First-principles data

TaMo (space group P4/mmm), 3 + 3 superlattice by r2SCAN => atomic volume 16.7 Å³ per atom
Co1 Si1 V1 (space group F-43m) by vdW-DF-cx => atomic volume 13.1 Å³ per atom; vs expt.: Co1 Si1 V1 (Pnma): volume = 12.23 Å³/atom (293 K, diffraction)
ordered Cs0.25Rb0.75F (space group Pm-3m) by PBEsol => atomic volume 23.3 Å³ per atom
Al1 B1 P2 (space group P-4m2), -0.75% biaxial strain in the (110) plane by PET-OMat-S (machine-learned potential) (remark: without LO-TO splitting) => highest optical phonon frequency at Γ 674 1/cm
ordered Hf0.5Zr0.25Ti0.25N (space group I-4m2) by r2SCAN => lowest zone-centre optic mode frequency (negative when imaginary) 111.2 1/cm
ordered Mg0.5Cd0.5S (space group R3m) by PBEsol => density 3.527 g/cm³, mean distance to the closest neighbouring atom 2.465 Å, a-axis lattice constant 4.065 Å, c 19.82 Å, mean distance between the sulfur site and the 4 closest atoms 2.486 Å
ordered Ga0.5Al0.5P (space group P3m1) by GFN1-xTB (tight binding) => atomic volume 21.9 Å³ per atom
rock-salt CaSe (space group Fm-3m) by GW (G0W0@PBE) => calculated band gap 3.58 eV; vs expt.: band gap = 3.85 eV (NaCl type, single crystal, 2 K, indirect, X conduction band to Γ valence band)
In3 N1 P2 (space group P3m1) by LDA => ΔHf -0.05 eV atom⁻¹
L1₁-ordered PtCu by r2SCAN => average electron speed at the Fermi level 8.046 10⁵ m/s
Br1 H3 K4 (space group Pm-3m) by PBE => effective mass of electrons 0.55 m₀
B1 In1 P1 Sb1 (space group P3m1) by PBEsol (remark: without LO-TO splitting) => highest optical phonon frequency at Γ 813 1/cm
GaAlO3 (space group R3m) by HSE06@PBE => calculated band gap 3.64 eV; vs expt.: GaAlO3 (alloy, R-3c): band gap = 6.45 eV (film, XPS energy-loss onset)
NbCoSn (space group F-43m) by PBEsol (remark: without LO-TO splitting) => highest optical phonon frequency at Γ 259 1/cm
Ca1 Ni2 P2 (space group I4/mmm) by PW91 (remark: doubtful: it includes the strain energy of another functional's geometry) => ΔHf -0.88 eV atom⁻¹
tantalum monoboride (space group Cmcm) by PBEsol => density 14.34 g/cm³, mean distance to the closest neighbouring atom 2.134 Å, a-axis lattice constant 3.265 Å, cell parameter along the b axis 8.649 Å, c 3.145 Å, mean distance between the tantalum site and the 7 closest atoms 2.416 Å; vs expt.: density = 14.19 g/cm³ (orthorhombic, theoretical density from lattice), a = 3.28, b = 8.67, c = 3.15 Å (polycrystal, X-ray diffraction, on the paper's own axes)
Hf2 Si3 Ti1 (space group P-3m1) by LDA (remark: doubtful) => density of states within about 0.2 eV of the Fermi energy 0.182 states/eV per atom
A15 Zr3Au by EAM (force field) => atomic volume 23.0 Å³ per atom; vs expt.: volume = 20.64 Å³/atom (diffraction)
Al1 Ga1 N3 Sc1 (space group I4mm), +3% shear strain between [110] and [001] by PBEsol (remark: doubtful) => effective mass of electrons 0.24 m₀
cristobalite-type BPO4 (space group I-4) by PET-OMAD-S+D3(BJ) (machine-learned potential) => mean κ_lat (T = 300 K) 49.05 W m⁻¹ K⁻¹, κ_lat ⊥ c at 300 K 51.86 W m⁻¹ K⁻¹, lattice thermal conductivity κL along c at 300 K 43.45 W m⁻¹ K⁻¹, lattice thermal conductivity (κxx + κyy + κzz)/3 at 300 K with one isotope per element 49.29 W m⁻¹ K⁻¹
C2 Nb1 W1 (space group Pmm2) by PW91 => density of states within about 0.2 eV of the Fermi energy 0.607 states/eV per atom, average electron speed at the Fermi level 3.646 10⁵ m/s
NiCu2Al (space group F-43m) by PBEsol => elastic stiffness c44 125.2 GPa, direction-averaged ωp 7.859 eV, ρ × λ (directional average) 6.664 10⁻¹⁶ Ω m², ν (Hill average) 0.387
rorisite (CaFCl) (space group P4/nmm) by PET-OMAD-S+D3(BJ) (machine-learned potential) => atomic volume 16.1 Å³ per atom; vs expt.: volume = 17.23 Å³/atom (diffraction)
zinc-blende GaSb (space group F-43m), -3% uniaxial strain along [001] by PBE => atomic volume 29.7 Å³ per atom
B2 cobalt monoaluminide (space group Pm-3m), +0.75% uniaxial strain along [110] by BLYP => lowest zone-centre optic mode frequency (negative when imaginary) 284.0 1/cm
ordered Ba0.875Sr0.125 (space group Fm-3m) by AM05 => calculated band gap 0.00 eV
aluminium (space group I41/amd) by r2SCAN => density of states within about 0.2 eV of the Fermi energy 0.462 states/eV per atom, average electron speed at the Fermi level 14.62 10⁵ m/s
Nb1 Si1 Ta1 (space group P3m1) by r2SCAN => atomic volume 17.6 Å³ per atom
Ni1 Sb1 Y1 (space group F-43m) by PBEsol => a-axis lattice constant 6.271 Å, density 7.256 g/cm³, mean distance to the closest neighbouring atom 2.715 Å, shortest bond length from Sb to its first coordination sphere 2.715 Å, longest center-to-vertex distance in the Sb coordination polyhedron 2.715 Å; vs expt.: a = 6.312 Å (diffraction)
aluminium arsenide by LDA => atomic volume 22.3 Å³ per atom; vs expt.: volume = 22.67 Å³/atom (diffraction)
zinc-blende AlP (space group F-43m) by GW (G0W0@PBE) => calculated lowest direct bandgap 4.215 eV; vs expt.: smallest direct gap = 3.62 eV
aluminium nitride by PBEsol => a-axis lattice constant 3.121 Å, c 4.996 Å, density 3.231 g/cm³, mean distance to the closest neighbouring atom 1.896 Å, shortest bond length from Al to its first coordination sphere 1.896 Å, longest center-to-vertex distance in the Al coordination polyhedron 1.908 Å; vs expt.: a = 3.11, c = 4.965 Å (cph), density = 3.26 g/cm³ (2H)